First-principles data

## BaMgAu2Al2 [P-3m1]
r2SCAN results
volume per atom: 23.2 Å3/atom

## Ti2RhPtGa2 [P-6m2, No. 187], (0001)-plane biaxial strain: +0.8%
r2SCAN results
volume per atom: 15.0 Å3/atom

## Ta10MoW [C2/m, No. 12], (001)-plane biaxial strain: +0.75%
PBEsol results
volume per atom: 17.3 Å3/atom

## InLiSn [F-43m, No. 216]
r2SCAN+rVV10 results
volume per atom: 22.5 Å3/atom
experiment: volume 24.80 Å³/atom (diffraction)

## SrCuGe3 [I4mm, No. 107]
HSE06 results
volume per atom: 20.2 Å3/atom

## CaRh3GaGe [P-6m2, No. 187]
N12 results
volume per atom: 16.9 Å3/atom

## MgInAlSe2S2 [C2, No. 5]
r2SCAN results
volume per atom: 25.7 Å3/atom

## CrB-type CaSi, -3% uniaxial strain parallel to [100]
PBEsol+D3 results
volume per atom: 22.3 Å3/atom
experiment: unstrained CaSi (Cmcm): volume 24.22 Å³/atom (diffraction)

## RhClIBr [C2]
r2SCAN+D3(BJ)-ATM results
volume per atom: 27.8 Å3/atom

## TiSi2-type RuAl2, +1.5% uniaxial strain parallel to [010]
LAK results
volume per atom: 14.1 Å3/atom

## Cs3La3S3Te2Se [Cm]
r2SCAN results
volume per atom: 36.9 Å3/atom

## Ba5P4 [Cmce, No. 64], (001)-plane biaxial strain: +3%
vdW-DF2 results
volume per atom: 36.6 Å3/atom
experiment: unstrained Ba5P4 (Pnma): volume 32.10 Å³/atom (diffraction)

## B19 VPt
TM results
volume per atom: 13.9 Å3/atom
experiment: VPt (P4/mmm): volume 14.08 Å³/atom (diffraction)

## Ru7Al2 [P-3m1]
HSE06 results
remark: doubtful
volume per atom: 13.6 Å3/atom

## Pb3Sn2S2Se3 [R3m]
PBEsol results
volume per atom: 26.5 Å3/atom

## alpha-PbO2-type GeO2
PBEsol results
volume per atom: 9.2 Å3/atom
experiment: GeO2 (P42/mnm): volume 9.23 Å³/atom (diffraction)

## In3Ga4P6As [R3m], +3% biaxial strain in the (0001) plane
PBEsol results
volume per atom: 23.7 Å3/atom

## Mg2NiO3 [Immm, No. 71], -1% uniaxial strain parallel to [100]
OFR2 results
volume per atom: 9.0 Å3/atom

## Li2CdGeSe2Te2 [Fmm2, No. 42]
r2SCAN results
volume per atom: 27.7 Å3/atom

## Zr3Au6Fe2Co [C2/m]
HSE06 results
volume per atom: 16.3 Å3/atom

## GaAl4As4Sb [Imm2]
LDA results
volume per atom: 23.5 Å3/atom

## Ti3Ru5 [P-6m2, No. 187]
r2SCAN results
volume per atom: 14.5 Å3/atom

## As2Se2IBr [Pm, No. 6]
r2SCAN+D3(BJ) results
volume per atom: 28.5 Å3/atom

## CoNi5 [Cmmm]
r2SCAN results
volume per atom: 10.6 Å3/atom